DFT results

When tetragonal Ti₃Au in I4/mmm (in the Ti₃Cu lattice) is calculated with TPSS (remark: doubtful), the average Fermi velocity is 1.939 10⁵ m/s.
When tetragonal Zr₅TiSn₂ in I4/mmm (shear strain of +4.5% between the [001] and [110] directions) is calculated with PET-OMat-S (machine-learned potential) (remark: without LO-TO splitting), the highest Γ-point phonon frequency is 201 cm^-1.
We ran mBEEF on hexagonal Ti₆RuTe₂ in P-62m and found that its cell volume per atom is 17.5 Å³/atom.
When SrMgAgSn2 in I-4m2 (+3% uniaxial strain along [001]) is calculated with DFT-PBEsol, the lowest q = 0 optical phonon frequency ν_opt (minus sign if imaginary) is 45.61 cm^-1.
When orthorhombic Ta₄NbMo₂ in Cmmm is calculated with TM, the computed VBM–CBM gap is 0.00 eV.
When HfZrRu2P2 in P-4m2 is calculated with r2SCAN+SOC, the density of states within about 0.2 eV of the Fermi energy is 1.091 states/eV per atom.
We ran MACE-MPA-0 (machine-learned potential) on rhombohedral Sn₅Ge₄Si in R3m and found that its incompressibility is 51 GPa.
When tetragonal BaRhSi₃ in I4mm is calculated with HISS+SOC, the density of states within about 0.2 eV of the Fermi energy is 0.326 states/eV per atom.
When Ag2Tl2S3Se in C2 is calculated with DFT-PBEsol, the modulus of rigidity (Hill average) is 14.01 GPa, the aggregate Young's modulus Y (VRH) is 38.74 GPa, the VRH Poisson's ratio is 0.382, the longitudinal wave velocity of the polycrystalline aggregate is 3.376 km/s, the transverse acoustic velocity vT in polycrystalline form is 1.473 km/s and the elastic Debye temperature θD is 167.8 K.
When cubic manganese hexafluorozirconate (ε_biax = +0.5% in the (001) plane) is calculated with DFT-r2SCAN, the net magnetic moment μ is 0.62 μB/atom.
We ran DFT-r2SCAN on rhombohedral CsRbBr₂ in R-3m (under 3 GPa) and found that its lowest q = 0 optical phonon frequency ν_opt (minus sign if imaginary) is 72.69 cm^-1, its average electronic part of the relative permittivity is 2.651, its isotropically averaged refractive index n(λ → ∞) is 1.628 and its optical anisotropy Δn (ne − no) is 0.007.
In the lab, unstrained Ba3In2O6 (tetragonal, I4/mmm) shows a band gap of 2.8 eV (powder). When tetragonal Ba₃In₂O₆ in I4/mmm (under uniaxial strain of +2% in the [110] direction, other dimensions fixed) is calculated with r2SCAN50, the computed VBM–CBM gap is 5.04 eV.